DFT results

## WAl4 (space group Cmmm)
r²SCAN results
vF (rms): 5.20 10⁵ m/s
intraband plasma frequency for a-axis polarisation: 3.87 eV
intraband plasma frequency for b-axis polarisation: 4.92 eV
c-axis plasma frequency: 6.35 eV

## tetragonal potassium cadmium arsenide KCdAs (space group P4/nmm)
r²SCAN results
total magnetic moment per atom: 0.00 Bohr magnetons per atom

## Nb3Se4 (space group P63/m)
r2SCAN+D4, for the best-conducting or the mean polarisation results
remark: above a zero of ε1 at 0.75 eV that is too damped to count
lowest plasmon resonance energy (max-conductivity or avg. polarization): 20.70 eV

## petzite AuAg3Te2
r2SCAN0 results
calculated band gap: 1.47 eV
experiment: band gap 0.58 eV (cubic petzite, powder, 300 K, UV-Vis-NIR diffuse reflectance)

## orthorhombic indium gallium nitride InGa2N3 (space group Cmc2_1)
HSE results
HSE06 hole DOS mass: 1.97 mₑ
valence band complexity factor Nv*K* from HSE06: 1.7
smallest principal hole effective mass (HSE06): 1.31 mₑ
HSE06-calculated hole mass mh along the highest-mass direction: 1.56 mₑ
minimum vertical separation between the two highest valence bands near the VBM (HSE06): 0.01 eV
assured hole Fermi surface complexity factor (HSE06): 1.7

## orthorhombic Dy3Al4 intermetallic (space group Immm)
r²SCAN results
modulus of rigidity (G): 53 GPa
Young's modulus E: 128 GPa

## hexagonal ordered Zr0.5Ti0.5Pt3 (space group P6_3/mmc)
G0W0@r2SCAN results
inelastic lifetime τ of 2 eV electrons in the G0W0 approximation: 5.5 fs
mean free path for inelastic scattering of 2 eV electrons at the G0W0 level: 1.3 nm
mean free path for inelastic scattering of 5 eV electrons at the G0W0 level: 0.7 nm
G0W0 quasiparticle lifetime of holes 2 eV below the Fermi level: 9.4 fs
hole IMFP at 2 eV (G0W0): 2.5 nm

## CaGeSe2 (space group R-3m)
r2SCAN+rVV10 results
heat of formation: -1.18 eV per atom

## tetragonal strontium ruthenium oxide SrRuO4 (space group I4_1/a)
HSE results
calculated band gap: 2.18 eV

## tetragonal barium cadmium germanide BaCd4Ge2 (space group P4_2/mnm)
r²SCAN results
theoretical density: 7.12 g/cm³
formation energy with respect to competing phases: 72 meV atom⁻¹
E_coh per atom: 2.25 eV per atom
density of states at the Fermi level: 0.35 per eV per atom

## cubic Sm4RhIn intermetallic (space group F-43m)
PBEsol with the coupling to phonons results
electronic heat capacity coefficient γel: 14.66 mJ/(mol K²)

## rhombohedral actinium gallium telluride Ac2Ga2Te (space group R-3m), (01-15) facet
r2SCAN+D4 results
γ_surf: 0.90 J/m^2